Computed values

## cubic perovskite barium zirconium oxide, under an applied pressure of 5 GPa
PET-MAD-S 1.6 (machine-learned potential) results
longitudinal speed of sound in a polycrystal: 7.050 km/s
transverse speed of sound in a polycrystal: 4.097 km/s
elastic Debye temperature: 556.3 K
measured: BaZrO3 (Pm-3m) at ambient pressure: Debye temperature 544 K (from elastic constants, ultrasonic pulse echo)

## rock salt lanthanum monoselenide [Fm-3m], under an applied pressure of 1.5 GPa
PBE results
remark: without LO-TO splitting
top optical phonon: 184 cm-1

## In4P3As [Pm]
r2SCAN results
shear modulus (Hill average): 32.75 GPa
Young's modulus (Hill average): 84.21 GPa
Poisson's ratio (Hill average): 0.286
Vickers hardness (empirical estimate): 4.945 GPa
longitudinal speed of sound in a polycrystal: 4.704 km/s

## Be2RuPt [P4/mmm], shear strain of +2.4% between the [100] and [001] directions
PET-OMAD-S (machine-learned potential) results
remark: without LO-TO splitting
top optical phonon: 508 cm-1